[PBEsol] epsilon1-Cu3Ge [Pmmn]: V/N = 12 Å³ per atom
[HSE06] Sr2LaFe3O9 [P-3m1], -1% biaxial strain in the (0001) plane: theoretical VBM–CBM gap = 0.0 eV
[r2SCAN+D3(BJ)] W3TaS5Se3 [Cm], (100) plane strained biaxially by -2%: V/N = 19 Å³ per atom
[r2SCAN] BAlN2 [Pca2_1], +3% biaxial strain in (001), no Poisson relaxation: ⟨dNN⟩ = 1.696 Å, shortest bond length from B to its first coordination sphere = 1.613 Å, distance from B to its farthest first-shell neighbor = 1.647 Å
[OFR2] Zr2CoNi3Ge3 [Amm2]: theoretical VBM–CBM gap = 0.0 eV
[GFN1-xTB (tight binding)] 15R-SiC, ε_[1-100] = +1.6%, uniaxial: hole effective mass (harmonic mean over directions) = 1.042 mₑ, elastic strain energy = 3.128 meV atom⁻¹, σ_uniaxial (tensile > 0) = 5.540 GPa; vs experimental value: unstrained SiC (4H, P63mc): hole mass = 1 m_e (density-of-states)
[HSE06] Pb2Ba2As2O [I4/mmm] (remark: doubtful: it includes the strain energy of another functional's geometry): formation energy = -1.0 eV atom⁻¹
[r2SCAN+D3(BJ)] POI3 [Pmn2_1]: conduction-band effective mass = 2.06 mₑ
[rVV10] CClN [I4mm], at 3 GPa: V/N = 18 Å³ per atom; vs experimental value: CClN (Pmmn) at ambient pressure: volume = 21.63 Å³/atom (diffraction)
[HSEsol] Mn2NbTe6 [C2/m], (010) plane strained biaxially by +1.6%: theoretical VBM–CBM gap = 0.0 eV
[PBEsol] Ta2MoAl7Co [Cm]: density of states within about 0.4 eV of the Fermi energy = 0.433 states/eV per atom, isotropic shear modulus μ (Hill approximation) = 80.94 GPa, modulus of elasticity (Hill average) = 205.6 GPa, VRH Poisson's ratio = 0.270, longitudinal wave velocity of the polycrystalline aggregate = 6.007 km s⁻¹, transverse elastic wave velocity in the polycrystal = 3.371 km s⁻¹
[EAM (force field)] Ni14CoFe [Amm2] (remark: without LO-TO splitting): highest Γ-point phonon frequency = 319 cm-1
[PBEsol] MnNb5 [P4/mmm]: V/N = 16 Å³ per atom
[r2SCAN] CoIr5Ta2 [Amm2], +1% biaxial strain in (001), no Poisson relaxation: ⟨dNN⟩ = 2.700 Å, shortest bond length from Co to its first coordination sphere = 2.693 Å, distance from Co to its farthest first-shell neighbor = 2.814 Å
[r2SCAN] Cu4As6N12O [I-43m], at 9 gigapascals: total magnetic moment per atom = 0.2 Bohr magnetons per atom
[PBEsol] Co8Fe2Nb [C2/m]: shortest bond length from Fe to its first coordination sphere = 2.423 Å, distance from Fe to its farthest first-shell neighbor = 2.542 Å
[r2SCAN-L] Al6Co5 [Immm]: density of states within about 0.4 eV of the Fermi energy = 0.437 states/eV per atom
[r2SCAN+rVV10] C4H5BrN2O [P-1], at 2 gigapascals: theoretical direct gap Eg,dir = 3.812 eV
[HSE06] Al2CuS3I [Cm], ε_[100] = +1.5%, uniaxial: distance from I to its farthest first-shell neighbor = 2.688 Å, ⟨ε⊥⟩ = -0.269 %
[PBEsol+DMFT] RhPbF6 [R-3], lattice fixed to that of SnRhF6: max. long-lived d moment (PM state) = 0.912 μ_B, largest instantaneous d-shell magnetic moment = 1.342 μ_B
[LDA] CuGePSe [R3m]: density of states within about 0.2 eV of the Fermi energy = 0.182 states/eV per atom, average electron speed at the Fermi level = 4.115 10⁵ m/s
[PBEsol] BaEuAg2Cu2Ge4 [C222], +2% uniaxial strain along [001] (remark: doubtful): density of states within about 0.2 eV of the Fermi energy = 0.716 states/eV per atom
[PBEsol] TaB [Pnma]: V/N = 11 Å³ per atom; vs experimental value: TaB (Cmcm): volume = 11.21 Å³/atom (diffraction)
[M11-L] Ru2CaS5O [Cm], ε_[100] = +2%, uniaxial: density of states within about 0.2 eV of the Fermi energy = 0.392 states/eV per atom
[HSE06] B2 SrO, at 5 gigapascals: V/N = 14 Å³ per atom; vs experimental value: SrO (Fm-3m) at ambient pressure: volume = 14.99 Å³/atom (diffraction)
[PBEsol+DMFT] Cu2CaO3 [Pmmn], ε_[100] = +1.5%, uniaxial: max. long-lived d moment (PM state) = 0.823 μ_B, largest instantaneous d-shell magnetic moment = 0.930 μ_B
[HSE12] ordered InAs0.875Sb0.125 [P-4m2], (001) plane strained biaxially by +1.2%: theoretical VBM–CBM gap = 0.4 eV
[HSE06] NiO2F [C222_1]: softest optical mode frequency at q = 0 (negative if unstable) = 112.7 cm-1
[MACE-MPA-0 (machine-learned potential)] SrAg3Al2 [P6/mmm]: formation energy = -0.2 eV atom⁻¹
[HSE06+D3(BJ)] Ga2Al2SSe5 [Cm]: theoretical direct gap Eg,dir = 1.367 eV
[PBEsol] SnPbMgSe3 [P3m1], lattice fixed to that of MgPbSnS3: bulk modulus B = 92 GPa
[PBEsol] Ni4Zr2HfAs4 [Pm], lattice fixed to that of HfZr2Pd4As4: reflectance at 589 nm = 49.23 %, RI at 589 nm = 3.318, imaginary part of the refractive index at 589 nm = 2.738, RI at 193 nm = 1.817, imaginary part of the refractive index at 193 nm = 2.313